DFT results

According to DFT-r2SCAN, NbTaLi2O6 [R3, No. 146] has a cell volume per atom of 11 Å^3/atom.

According to DFT (LDA), AuPt7 [Fm-3m, No. 225] has a cell volume per atom of 15 Å^3/atom.

At the DFT-PBEsol level, ceria (CeO2) [Fm-3m, No. 225] shows a cell volume per atom of 13 Å^3/atom. In experiments on it, the volume is 13.18 Å³/atom (298 K, diffraction).

At the SevenNet-0 (machine-learned potential) level, SnSiGeC3 [Cm] shows a cell volume per atom of 13 Å^3/atom.

At the LAK level, AlP [C2/m, No. 12] shows a cell volume per atom of 21 Å^3/atom.

At the DFT-PBE level, HfB2 [Cmmm, No. 65] shows a cell volume per atom of 10 Å^3/atom. When HfB2 (P6/mmm) is measured, the volume is 9.90 Å³/atom (diffraction).

At the DFT-PBE level, TaBaO3 [Pm-3m, No. 221] shows a cell volume per atom of 14 Å^3/atom.

According to DFT-PBEsol, Au2Mn [I4/mmm, No. 139] has a cell volume per atom of 16 Å^3/atom.

At the PET-OMat-S (machine-learned potential) level, B4As2BiSb [P-42m] shows a cell volume per atom of 17 Å^3/atom.

At the DFT-PBEsol level, LiGeTaO5 [C2/c, No. 15] shows a cell volume per atom of 13 Å^3/atom. Measurements on it find a volume of 12.53 Å³/atom (293 K, diffraction).

According to DFT-PBE, AgNiAl2 [P2/m, No. 10] has a cell volume per atom of 15 Å^3/atom.

According to PET-OMAD-S (machine-learned potential), vacancy-ordered double perovskite WRb2Cl6 has a cell volume per atom of 27 Å^3/atom. When WRb2Cl6 (Fm-3m) is measured, the volume is 27.42 Å³/atom (293 K, diffraction).

According to DFT-PBEsol, ordered Si0.75Ge0.25C [P-43m, No. 215] has a cell volume per atom of 11 Å^3/atom.

At the DFT-PBE level, InSb-I shows a cell volume per atom of 36 Å^3/atom. As measured, it has a volume of 33.85 Å³/atom (diffraction).

At the DFT-PBEsol level, Ni4AgCuSnSb [I-4m2] shows a cell volume per atom of 14 Å^3/atom.

According to DFT-PBE, Pd4Pt2GeSi2 [Amm2, No. 38] has a cell volume per atom of 15 Å^3/atom.

According to DFT-PBEsol, MgNaF3 [Pnma, No. 62] has a cell volume per atom of 11 Å^3/atom. In experiments on MgNaF3 (Pnma), the volume is 11.18 Å³/atom (150 K, diffraction).

According to DFT-PBEsol, ordered Si0.875Ge0.125 [P-43m, No. 215] has a cell volume per atom of 20 Å^3/atom.

According to DFT-PBE, PdPtSi2 [Pmn2_1, No. 31] has a cell volume per atom of 15 Å^3/atom.

At the PET-OMAD-S+D3(BJ) (machine-learned potential) level, Al8Te2Se3S3 [Cm, No. 8] shows a cell volume per atom of 24 Å^3/atom.

According to DFT-PBEsol, Cd2PCl [P3m1, No. 156] has a cell volume per atom of 27 Å^3/atom.

According to MACE-MPA-0 (machine-learned potential), Sc3Y2N5 [Immm, No. 71] has a cell volume per atom of 13 Å^3/atom.

At the PET-OMat-S (machine-learned potential) level, MgZn3O4 [Amm2] shows a cell volume per atom of 13 Å^3/atom.

According to SevenNet-l3i5 (machine-learned potential), Cu3Au-type Zn3Ti has a cell volume per atom of 15 Å^3/atom. In the lab, it shows a volume of 15.20 Å³/atom (diffraction).